At the r2SCAN-L level, B2NP (space group P-4m2) shows a mean atomic volume of 8.6 Å3/atom.
According to r2SCAN, CsLiSnBr4Cl2 (space group C2) (-1% biaxial strain in the (001) plane) has a mean atomic volume of 35.6 Å3/atom.
At the PET-MAD-S 1.6+D3(BJ) (machine-learned potential) level, AsSe2S3F (space group P1) shows a mean atomic volume of 25.1 Å3/atom.
At the PBEsol level, CsRbAuP (space group Ama2) shows a mean atomic volume of 31.9 Å3/atom.
According to HSE06, Cu2GaAlS4 (space group I-42m) has a mean atomic volume of 18.8 Å3/atom.
At the PET-OMAD-S (machine-learned potential) level, ScPdSi (space group P-6m2) shows a mean atomic volume of 16.2 Å3/atom.
According to OFR2, HfV3Pt4 (space group I4mm) has a mean atomic volume of 15.2 Å3/atom.
Measurements on MnPd (P4/mmm) find a volume of 14.84 Å³/atom (diffraction). According to HSE06, L10 MnPd has a mean atomic volume of 15.6 Å3/atom.
According to BEEF-vdW, ordered Hf0.5Zr0.5PtS4 (space group C2/m) (remark: doubtful: it relaxed to a cell whose proportions differ from the given one's by over 8%) has a mean atomic volume of 22.9 Å3/atom.
At the HSE06 level, Ru2FePd5 (space group I4/mmm) (remark: not the ground state; doubtful) shows a mean atomic volume of 14.7 Å3/atom.
According to rVV10, Zr3Te2S2Se2 (space group Cm) has a mean atomic volume of 27.1 Å3/atom.
According to PBEsol, ordered Mg0.5Cd0.5Se (space group P-4m2) ((001)-plane biaxial strain: -1.2%) has a mean atomic volume of 27.0 Å3/atom.